As₄CdMg₄Pd in Pm by PW91 => density of states within about 0.2 eV of the Fermi level 0.298 states/eV per atom
O₄TiV in Imm2 by DFT (PBE) => density of states within about 0.2 eV of the Fermi level 0.488 states/eV per atom, spin polarisation near the Fermi level 94.78 %, largest spin moment on one atom 0.783 μB, energy relative to the P21/c structure -3.95 meV/atom
β-Nb2N in P-31m, +2.4% biaxial strain in the (0001) plane, other dimensions held by vdW-DF-cx => density of states within about 0.2 eV of the Fermi level 0.417 states/eV per atom
HfS₄Zr in P6̄m2, at the lattice parameters of ZrMoS₄ by LDA (VWN) (remark: doubtful) => density of states within about 0.2 eV of the Fermi level 0.149 states/eV per atom
RuCuAl2 in Cmme, -2.4% uniaxial strain along [100] by vdW-DF-C09 => density of states within about 0.2 eV of the Fermi level 0.437 states/eV per atom, energy relative to the unstrained cell 8.001 meV/atom, uniaxial stress, positive in tension -8.554 GPa
GaNi₅Zn₄ in P4/m by DFT (PBE) => density of states within about 0.2 eV of the Fermi level 0.529 states/eV per atom
CuGdSn in P6₃mc by DFT (PBE) (remark: doubtful) => density of states within about 0.2 eV of the Fermi level 0.179 states/eV per atom, spin polarisation near the Fermi level 18.59 %
P₃Sn in R3̄m, uniaxially strained by +4.5% along [0001] by DFT (PBE) => density of states within about 0.2 eV of the Fermi level 0.229 states/eV per atom, energy relative to the unstrained cell 4.072 meV/atom, uniaxial stress, positive in tension 1.199 GPa
In₂Te₃, two-dimensional crystal by revPBE => density of states within about 0.2 eV of the Fermi level 0.369 states/eV per atom
O₆RbRu₂Sc in P4/mmm by DFT (r2SCAN) => density of states within about 0.2 eV of the Fermi level 0.519 states/eV per atom
Cd₂SeTe in P4/mmm, at 1.5 GPa by DFT (LDA) => density of states within about 0.2 eV of the Fermi level 0.411 states/eV per atom, mean Fermi velocity 4.727 10⁵ m/s, shear modulus (Hill average) 31.75 GPa, Young's modulus (Hill average) 83.50 GPa, elastic constant C11 115.6 GPa, elastic constant C12 68.74 GPa
Co₃Cu₃Pt₂ in P4̄m2 by TPSS => density of states within about 0.2 eV of the Fermi level 1.039 states/eV per atom, spin polarisation near the Fermi level -65.91 %, largest spin moment on one atom 1.820 μB
fcc Ni by DFT (PBEsol) => density of states within about 0.2 eV of the Fermi level 1.722 states/eV per atom, mean Fermi velocity 2.776 10⁵ m/s, spin polarisation near the Fermi level -79.22 %, largest spin moment on one atom 0.658 μB; vs experimental value: ordered moment = 0.6 μB (fcc, for Ni, 0 K, neutron diffraction)
Ag₂Nb in I4/mmm, at 9 GPa by AM05 => density of states within about 0.2 eV of the Fermi level 0.636 states/eV per atom, mean Fermi velocity 6.032 10⁵ m/s
CuO₂Zn in R3̄m, at 12 GPa by DFT (r2SCAN) => density of states within about 0.2 eV of the Fermi level 0.512 states/eV per atom, mean Fermi velocity 2.332 10⁵ m/s, spin polarisation near the Fermi level -100 %, largest spin moment on one atom 0.627 μB
NbO₄Ta in Cmmm, at 4 GPa by AM05 => density of states within about 0.2 eV of the Fermi level 0.454 states/eV per atom
CoRuSi₄ in R3̄m, at 3 GPa by DFT (PBEsol) => density of states within about 0.2 eV of the Fermi level 0.352 states/eV per atom
fcc Pt by WC => density of states within about 0.2 eV of the Fermi level 1.810 states/eV per atom, mean Fermi velocity 4.228 10⁵ m/s, shear modulus (Hill average) 65.30 GPa, Young's modulus (Hill average) 182.1 GPa, elastic constant C11 348.9 GPa, elastic constant C12 257.5 GPa; vs experimental value: shear modulus = 64 GPa (fcc), Young's modulus = 168 GPa (isotropic), C11 = 347 GPa (fcc), C12 = 245.8 GPa (single crystal, 300 K, inelastic X-ray scattering)
omega-phase Ti by DFT (PBE) => density of states within about 0.2 eV of the Fermi level 0.942 states/eV per atom, mean Fermi velocity 2.356 10⁵ m/s, shear modulus (Hill average) 64.06 GPa, Young's modulus (Hill average) 162.8 GPa, elastic constant C11 207.7 GPa, elastic constant C12 87.10 GPa; vs experimental value: shear modulus = 60 GPa (polycrystal, resonant ultrasound), Young's modulus = 152 GPa (polycrystal, resonant ultrasound), C11 = 178.9 GPa (300 K, measured polycrystal stiffness), C12 = 90.2 GPa (300 K, measured polycrystal stiffness)
AuInPd in F4̄3m by RPBE => density of states within about 0.2 eV of the Fermi level 0.452 states/eV per atom, mean Fermi velocity 9.075 10⁵ m/s
SSe₃V₂ in P3m1, at the lattice parameters of W₂SSe₃ by DFT (r2SCAN) => density of states within about 0.2 eV of the Fermi level 0.121 states/eV per atom, spin polarisation near the Fermi level -32.30 %, largest spin moment on one atom 0.999 μB
NiPd₂RuSi₄ in Pm, uniaxially strained by -1.2% along [100] by DFT (PBEsol) => density of states within about 0.2 eV of the Fermi level 0.286 states/eV per atom, energy relative to the unstrained cell 1.113 meV/atom, uniaxial stress, positive in tension -1.979 GPa
hcp Ru in P63/mmc, -2.4% biaxial strain in the (10-10) plane by rSCAN => density of states within about 0.2 eV of the Fermi level 0.762 states/eV per atom, mean Fermi velocity 7.120 10⁵ m/s
Ge₂Sr in P6/mmm by DFT (LDA) => density of states within about 0.2 eV of the Fermi level 0.422 states/eV per atom, mean Fermi velocity 6.955 10⁵ m/s